Benchmark for ilmenite NaSbO3 (R-3)

### Lattice constant c
| source | value | notes |
|---|---|---|
| DFT-r2SCAN | 15.85 Å | calculated |
| DFT-PBEsol | 16.02 Å | calculated |
| DFT-PBE | 16.26 Å | calculated |
| expt. | 15.932 Å | X-ray diffraction |
| expt. | 15.98 Å | E2_2 (ilmenite type) |

### Density
| source | value | notes |
|---|---|---|
| r2SCAN+rVV10 | 5.01 g/cm³ | calculated |
| r2SCANh | 4.99 g/cm³ | calculated |
| HSE06+D3 | 5.13 g/cm³ | calculated |
| DFT-PBE | 4.703 g/cm³ | calculated |
| optB86b-vdW | 4.84 g/cm³ | calculated |
| DFT-HSE06 | 4.9 g/cm³ | calculated |
| DFT-PBEsol | 4.863 g/cm³ | calculated |
| rev-vdW-DF2 | 4.83 g/cm³ | calculated |
| LAK | 4.93 g/cm³ | calculated |
| DFT-r2SCAN | 4.94 g/cm³ | calculated |
| expt. | 4.82 g/cm³ | brizziite, specific gravity |
| expt. | 4.95 g/cm³ | brizziite, calculated from X-ray cell |

### Lattice constant a
| source | value | notes |
|---|---|---|
| DFT-PBEsol | 5.335 Å | calculated |
| DFT-r2SCAN | 5.31 Å | calculated |
| DFT-PBE | 5.385 Å | calculated |
| expt. | 5.301 Å | X-ray diffraction |
| expt. | 5.33 Å | E2_2 (ilmenite type) |